Computed values

| Compound | Space group | System | Method | Remark | Result | measured |
|---|---|---|---|---|---|---|
| ZnSnBi2 intermetallic | I-42d | - | PET-OMAD-S (machine-learned potential) | - | G_Hill 14.25 GPa; E_Hill 38.12 GPa; C11 49.87 GPa; C12 32.98 GPa; C13 33.69 GPa; C33 52.87 GPa | - |
| RbCdSbCl6 | P312 | - | DFT (PBEsol) | - | average volume per atom 32.3 Å3/atom | - |
| cobalt germanide (Co5Ge3) | Cmmm | +1.2% equibiaxial strain in (010) | PET-OMat-S (machine-learned potential) | - | average volume per atom 11.8 Å3/atom | - |
| InGa2TeSe2 | P3m1 | under 2 GPa | HSE06+D3 | - | a-axis length 3.903 angstrom; cell length c 24.12 angstrom; crystallographic density Dx 5.633 g cm⁻³; mean NN distance 2.545 angstrom; minimum distance from Se to its nearest neighbors 2.493 angstrom; distance from Se to its farthest first-shell neighbor 2.602 angstrom | - |
| Ni2Fe2Co2Pd intermetallic | Pm | 46% unlike-species pairs, Pm ordering | DFT (PBEsol) | - | DOS within ~0.4 eV of EF 1.182 states/eV per atom; DOS spin polarization near EF -51.90 %; highest spin magnetic moment among all atomic sites 2.586 μ_B | - |
| TaFe3 intermetallic | Pm-3m | - | DFT (PBEsol) | - | crystallographic density Dx 12.13 g cm⁻³; mean NN distance 2.564 angstrom; a-axis length 3.627 angstrom; average nearest-neighbor distance at the 12-coordinate Ta site 2.564 angstrom | - |
| ordered Sn0.5Si0.5P | I-42d | - | PET-OMAD-S (machine-learned potential) | - | C11 106.4 GPa; C12 66.64 GPa; C13 37.29 GPa; C33 31.63 GPa; C44 17.76 GPa | - |
| scandium titanium tantalum oxide (ScTiTaO6) | P-31c | - | r2SCAN meta-GGA | - | C13 117.1 GPa; C33 223.4 GPa; C44 98.25 GPa; polycrystalline Poisson's ratio ν (Hill average) 0.281; polycrystalline longitudinal sound velocity 7.293 km/s; transverse sound velocity vt of the polycrystalline aggregate 4.027 km/s | - |
| tin magnesium fluoride (SnMg2F6) | P-62m | under uniaxial strain of -0.5% in the [0001] direction | PBE0@PBE | - | calculated band gap Eg 5.84 eV | - |
| Ti2Ni3 intermetallic | Cmcm | under uniaxial strain of +3% in the [100] direction | MEAM (force field) | doubtful: it relaxed to a cell whose proportions differ from the given one's by over 8% | E_strain 2.016 meV atom⁻¹; applied uniaxial stress (σ > 0 for tension) 1.525 GPa | - |
| YZnGa intermetallic | Imm2 | under uniaxial strain of -1% in the [001] direction | DFT (PBEsol) | - | DOS within ~0.2 eV of EF 0.630 states/eV per atom; E_strain 0.870 meV atom⁻¹; applied uniaxial stress (σ > 0 for tension) -1.298 GPa | - |
| hafnium vanadium platinum selenide (HfVPt2Se8) | P2/m | ferromagnetic (010) planes stacked antiferromagnetically | HSE06+D3(BJ) | - | calculated band gap Eg 0.00 eV | - |
| Y3AgPd2Si2Ge | Amm2 | +3% strain along the [100] axis, no transverse cell relaxation | DFT (PBEsol) | - | DOS within ~0.2 eV of EF 0.581 states/eV per atom; E_strain 8.553 meV atom⁻¹; applied uniaxial stress (σ > 0 for tension) 4.801 GPa | - |
| hafnium zirconium tin sulfide (Hf2ZrSnS8) | P1 | - | BEEF-vdW | - | calculated band gap Eg 0.44 eV | - |
| TaPd12 | Im-3 | - | EAM (force field) | - | G_Hill 39.99 GPa; E_Hill 111.6 GPa; C11 263.6 GPa; C12 133.6 GPa; C44 28.57 GPa; polycrystalline Poisson's ratio ν (Hill average) 0.395 | - |
| tin magnesium oxide (Sn2MgO3) | Pmn2_1 | - | r2SCAN meta-GGA | - | calculated band gap Eg 1.63 eV | - |
| copper aluminum selenide (CuAlSe2) | Pmn2_1 | - | DFT (PBEsol) | - | DOS within ~0.4 eV of EF 0.042 states/eV per atom; relative energy vs. I-42d ordering 74.62 meV atom⁻¹ | - |
| HgZnO2 | R-3m | -1.6% biaxial strain in the (10-10) plane | optB88-vdW | doubtful: a label or description may not fit the structure that was computed | CBM effective mass 0.39 mₑ | - |
| Cs4In4Po3Te | Cm | - | PET-MAD-S 1.6 (machine-learned potential) | - | softest optical mode frequency at q = 0 (negative if unstable) 28.27 cm-1 | - |
| Li2HgSnS2Se2 | Fmm2 | - | HSE06 hybrid DFT | - | bulk elastic modulus 37 GPa | - |
| Pd2CuGa intermetallic | P4/mmm | - | HSE06 hybrid DFT | - | Debye temperature from elastic constants 333.7 K | - |
| MgErNi4 intermetallic | F-43m | - | PET-OMat-S (machine-learned potential) | - | average volume per atom 14.0 Å3/atom | - |
| RhCuPt3 intermetallic | I4mm | - | DFT-LDA | - | DOS within ~0.2 eV of EF 0.744 states/eV per atom | - |
| MnCu4In intermetallic | F-43m | noncoplanar tetrahedral spin state | DFT (PBEsol) | - | DOS within ~0.4 eV of EF 0.467 states/eV per atom; highest spin magnetic moment among all atomic sites 3.800 μ_B | MnCu4In (P63mc): ordered moment = 4.5 μB (for Mn, at 22 K, by neutron diffraction) |